First-principles data

[SCAN] YNbO4 (yttrium niobate) [P-4m2], pressure: 10 GPa: V/N = 11 Å^3/atom [experimental value: YNbO4 (C2/c) at ambient pressure: volume = 12.36 Å³/atom (diffraction)]
[DFT-PBE] TiS [P63/mmc], -1% uniaxial strain along [0001]: V/N = 15 Å^3/atom [experimental value: unstrained TiS (P63/mmc): volume = 15.18 Å³/atom (diffraction)]
[DFT-r2SCAN] ordered W0.5Mo0.5O3 [Imma], pressure: 4.5 GPa: V/N = 14 Å^3/atom
[DFT-r2SCAN] zirconium niobium silicide (ZrNbSi2) [Pmc21]: V/N = 16 Å^3/atom
[DFT-PBEsol] sodium gold selenide (NaAuSe) [P4/nmm]: V/N = 21 Å^3/atom
[DFT (LDA)] CsRbAuInCl6 [F-43m]: V/N = 27 Å^3/atom
[PET-OMat-S (machine-learned potential)] ZnSO4 (anhydrous zinc sulfate) [I-4]: V/N = 16 Å^3/atom [experimental value: ZnSO4 (Pnma): volume = 11.48 Å³/atom (diffraction)]
[PET-OMat-S (machine-learned potential)] In3Al2As2Sb3 [R3m], -1% biaxial strain in the (0001) plane: V/N = 31 Å^3/atom
[DFT-r2SCAN] LiCl [Pm-3m]: V/N = 17 Å^3/atom [experimental value: LiCl (Fm-3m): volume = 17.00 Å³/atom (diffraction)]
[DFT-PBE] ordered Sn0.5Ge0.5Se [R-3m]: V/N = 25 Å^3/atom
[DFT-PBE] silver copper oxide (AgCuO4) [Imma], uniaxial [010] strain of +1%: V/N = 14 Å^3/atom
[DFT-PBE] LiNbO3-type magnesium metastannate (remark: doubtful: the cell isn't fully relaxed): V/N = 12 Å^3/atom
[DFT-PBE] HfNb2N3 [P2/m]: V/N = 11 Å^3/atom
[PET-MAD-S 1.6 (machine-learned potential)] Sc2AlBiO6 [R3], +1% biaxial strain in the (0001) plane: V/N = 12 Å^3/atom
[rev-vdW-DF2] LaTaP2Br2 [R-3m] (remark: doubtful: it relaxed to a cell whose proportions differ from the given one's by over 8%): V/N = 24 Å^3/atom
[DFT-r2SCAN] lithium aluminum silicide (LiAlSi) [P4/nmm]: V/N = 18 Å^3/atom [experimental value: LiAlSi (F-43m): volume = 17.38 Å³/atom (diffraction)]
[PET-OMAD-S (machine-learned potential)] ordered Hf0.8Zr0.2N [I4/m], -1.6% (001) biaxial strain: V/N = 11 Å^3/atom
[GFN1-xTB (tight binding)] zincblende indium(III) phosphide, +1.2% (110) biaxial strain: V/N = 27 Å^3/atom [experimental value: unstrained InP (F-43m): volume = 25.27 Å³/atom (diffraction)]
[PET-OMat-S (machine-learned potential)] GdRu2 intermetallic [Fd-3m], +2.4% (001) biaxial strain: V/N = 18 Å^3/atom
[DFT-PBE] ordered Sn0.5Ge0.5 [P63mc]: V/N = 30 Å^3/atom
[DFT-r2SCAN] LuNbO4 (lutetium niobate) [P-4m2]: V/N = 11 Å^3/atom
[PET-OMat-S+D3(BJ) (machine-learned potential)] ordered GaP0.25As0.75 [R3m]: V/N = 22 Å^3/atom
[PET-OMAD-S (machine-learned potential)] Ga2In3BN6 [Amm2]: V/N = 11 Å^3/atom
[MACE-MPA-0 (machine-learned potential)] Zr10AlPb6Sn [P-31m], +2.25% uniaxial strain along [11-20]: V/N = 23 Å^3/atom